Within DFT-HSE06, Nb2TiSrO8 (C2/m) is found to have a wavenumber of the lowest-lying optical phonon at the Brillouin zone centre (negative if imaginary) of 70.16 1/cm.

BaAuCuZn (R3m) was studied in TM, where its calculated Eg equals 0.00 eV.

BaGe2Sn3 (P6/mmm) was studied in DFT-PBEsol, where its electronic DOS in a window of about ±0.2 eV centered on the Fermi energy equals 0.447 states/eV per atom, its Hill shear modulus equals 11.97 GPa, its VRH-averaged elastic modulus E equals 33.10 GPa, its elastic stiffness constant C11 equals 63.89 GPa, its elastic stiffness constant C12 equals 38.59 GPa and its elastic stiffness constant C13 equals 32.63 GPa.

B20 CoSi (P213) (+3% uniaxial strain along [111], other dimensions held) was studied in DFT-r2SCAN, where its energy relative to the unstrained structure equals 11.60 meV per atom and its uniaxial stress (tension positive) equals 11.32 GPa.

CuRh (Amm2) was studied in AM05, where its ΔEf equals 0.13 eV/atom.

Li2ThBr6 (P-31m) was studied in HSE06+D3(BJ), where its calculated Eg^dir equals 5.423 eV, its hole effective mass (harmonic mean over directions) equals 1.063 m₀, its Hill shear modulus equals 9.84 GPa, its VRH-averaged elastic modulus E equals 25.00 GPa, its elastic stiffness constant C11 equals 41.25 GPa and its elastic stiffness constant C12 equals 12.70 GPa.

Within DFT-r2SCAN, VTiSiC3 (P3m1) (remark: without LO-TO splitting) is found to have a highest Γ-point phonon frequency of 791 1/cm.

Within PET-MAD-S 1.6 (machine-learned potential), ordered Ta0.25Nb0.75Ga (Cm) is found to have an incompressibility of 153 GPa.

Within r2SCAN+D3(BJ), ordered In0.5Ga0.5S (R3m) ([0001] axis strained uniaxially by +0.5%) is found to have an average lateral strain of -0.034 %.

Within DFT-r2SCAN, NiRhF6 (R-3) (+1.2% biaxial strain in the (0001) plane) is found to have a (0001) out-of-plane strain of -0.885 %.

Within DFT-HSE06, Pt2ScSi2 (I4/mmm) is found to have a ΔEf of -1.03 eV/atom.

Within PET-OMAD-S (machine-learned potential), LaVO4 (Pban) is found to have an incompressibility of 117 GPa. Measurements on LaVO4 (P21/c) find a bulk modulus of 106 GPa (equation of state).

Within DFT-r2SCAN, Co3FeCa2Si2P2 (C2) is found to have a shortest Fe nearest-neighbour distance of 2.187 angstrom and a maximum distance from Fe to its first-shell neighbors of 2.234 angstrom.

Within PBEsol+U, CuK4CsO2S (P4/mmm) is found to have an atomic volume of 27.6 Å³ per atom.

Within DFT-HSE06, Sc2MoAlGa2 (C2/m) is found to have a ΔEf of -0.52 eV/atom.

Within DFT-HSE06, La2Ni2AsSb (Amm2) is found to have an electronic DOS in a window of about ±0.4 eV centered on the Fermi energy of 0.348 states/eV per atom.

Within DFT-HSE06, CoLa (R-3m) is found to have a calculated Eg of 0.00 eV.

Within DFT-HSE06, ZnCdMg2O4 (P-4m2) ([001] axis strained uniaxially by +0.5%) is found to have a calculated Eg of 2.92 eV.

zinc blende magnesium telluride (+2.4% strain along [110], no Poisson relaxation) was studied in GLLB-SC, where its calculated Eg equals 4.27 eV. As measured, unstrained MgTe (F-43m) has a band gap of 3.5 eV (quoted in the Experimental column of Table 1).

Cs2ScAlTe4 (C2) was studied in DFT-HSE06, where its calculated Eg equals 2.85 eV.

Within rMS-RPBEl, CuAgScSi (F-43m) is found to have an electronic DOS in a window of about ±0.2 eV centered on the Fermi energy of 0.302 states/eV per atom and a mean Fermi velocity ⟨vF⟩ of 7.844 10⁵ m/s.

V2Au2MgBaO8 (P-3) was studied in r2SCAN+D3(BJ)-ATM, where its hole effective mass (harmonic mean over directions) equals 1.415 m₀.

AuCs4Br3 (Cmmm) was studied in DFT-r2SCAN (remark: doubtful), where its hole effective mass (harmonic mean over directions) equals 2.388 m₀.

Within DFT-HSE06, Ba2AgAsO6 (I4/m) is found to have a ΔEf of -1.57 eV/atom.

Within PET-MAD-S 1.6+D3(BJ) (machine-learned potential), ScInN2 (I41/amd) is found to have a ΔEf of -1.13 eV/atom.

In3GaSbAs3 (R3m) was studied in HSEsol+SOC, where its calculated Eg equals 0.00 eV.

beta-nickel monoaluminide was studied in WC, where its electronic DOS in a window of about ±0.2 eV centered on the Fermi energy equals 0.415 states/eV per atom and its mean Fermi velocity ⟨vF⟩ equals 6.990 10⁵ m/s.

Ta2CSeTe (Cm) was studied in r2SCAN+D3(BJ), where its electronic DOS in a window of about ±0.4 eV centered on the Fermi energy equals 0.185 states/eV per atom.

Within DFT-r2SCAN, LaZnGaAl2 (Imm2) is found to have a ΔEf of -0.50 eV/atom.

Within DFT-PBEsol, LaPbO2Br (I4mm) is found to have an incompressibility of 35 GPa.

Within DFT-r2SCAN, Hf2N2S (I4/mmm) is found to have a hole effective mass (harmonic mean over directions) of 0.718 m₀.

Within DFT-PBEsol, Y3Zn (P4/mmm) is found to have an elastic stiffness constant C13 of 35.16 GPa, an elastic stiffness constant C33 of 71.13 GPa, an elastic stiffness constant C44 of 39.13 GPa, a Drude ħω_p (rms average over x, y and z) of 3.114 eV, an intraband plasma energy for polarisation parallel to the basal plane of 3.398 eV and a ħω_p,c of 2.449 eV.